Computed values

With r2SCAN, we obtain for PbZrSe3 (Cm) (remark: doubtful: the average over energy may be far from the value at the Fermi level itself, and can even change the other way) a DOS within ~0.4 eV of E_F of 0.184 states/eV per atom.
With PBE+D2, we obtain for Zn2Mg3O5 (001) (Immm) (15.1 Å slab) an E_vac − E_VBM of 5.7 eV.
When GeTe (R3m) is measured, the electron affinity is 4.2 eV (2e+20 carriers per cm³, from Al-Al2O3-GeTe junction, tunnelling). With PBE0@PBE, we obtain for the (11-20) surface of alpha-GeTe (R3m) (10.4 Å film) an electron affinity χ of 3.9 eV.
With PBEsol, we obtain for B1 MgS (001) (7.8 Å slab) an electron affinity χ of 2.8 eV.
In the lab, Al2Cu (I4/mcm) shows a formation enthalpy of -9.75 kcal/mol (298 K). With PET-MAD-S 1.6 (machine-learned potential), we obtain for Al2Cu (C2/m) a ΔE_f of -0.1 eV per atom.
Calculations on Ga5In2P7 (R3m) with PET-OMat-S (machine-learned potential) yield a ΔE_f of -0.3 eV per atom.
With LDA, we obtain for a two-dimensional (2D) nanosheet of Al2Cl5F (remark: doubtful) an E_vac − E_VBM of 7.7 eV.
With r2SCAN, we obtain for Sn2SiGe3 (P3m1) a calculated electronic gap between occupied and empty levels of 0.063 eV.
Calculations on spinel CuCo2S4 with TPSS (remark: doubtful: it includes the strain energy of another functional's geometry) yield an E_mix (ref. Co3S4 and Cu3S4, both Fd-3m) of -146.4 meV/atom.
With HSE06@PBE, we obtain for Mg2SSe (11-20) (R3m) (18.2 Å slab) an electron affinity χ of 3.0 eV.
Measurements on ZnO (P63mc) find an ionisation energy of 8 eV (approximate). With PBE0@PBE, we obtain for B3 ZnO (110) (9.8 Å slab) an E_vac − E_VBM of 7.9 eV.
With HSE06, we obtain for AlScY2N4 (11-20) (R3m) (8.2 Å slab) a calculated smallest direct gap of 1.595 eV.
With r2SCAN+rVV10, we obtain for Ge2BiSbTe5 (R3m) a ΔE_f of -0.1 eV per atom.
With PBE, we obtain for the (100) surface of LiCuIn4 (I422) (13.5 Å film) a vacuum work function of 3.8 eV.
With r2SCAN+SOC, we obtain for TaVC2 (110) (P4/mmm) (6.5 Å slab) a specific surface energy of 1.5 J m⁻².
Measurements on bulk GeO2 (rutile, P42/mnm) find a band gap of 4.68 eV (10 K, optical absorption). Calculations on rutile GeO2 (001) (4.3 Å slab) with r2SCAN yield a calculated band-gap energy of 1.2 eV.